compound & symmetry & theory & result & experiment \\
\hline
L12 Ni3Au & - & LDA & electronic density of states near the Fermi level (within about 0.2 eV) 1.726 states/eV per atom; spin polarization P close to the Fermi level -76.77 %; maximum local spin moment 0.459 μB & - \\
Nd2NiO4 & I4/mmm & PBEsol & electronic density of states near the Fermi level (within about 0.2 eV) 1.844 states/eV per atom; spin polarization P close to the Fermi level 90.86 %; maximum local spin moment 2.670 μB & Nd2NiO4 (P42/ncm): ordered moment 3.2 μB (for Nd, at 1.5 K, by neutron diffraction, on a polycrystal) \\
Nb2Ge & No. 164 & PBEsol & electronic density of states near the Fermi level (within about 0.2 eV) 0.571 states/eV per atom; average band velocity magnitude at E_F 5.008 10⁵ m/s; Voigt–Reuss–Hill shear modulus 41.15 GPa; modulus of elasticity (Hill average) 113.7 GPa; elastic constant C11 206.5 GPa; elastic constant C12 115.7 GPa & - \\
SnPbZrNbO6 & No. 44 & r2SCAN & electronic density of states near the Fermi level (within about 0.2 eV) 0.247 states/eV per atom & - \\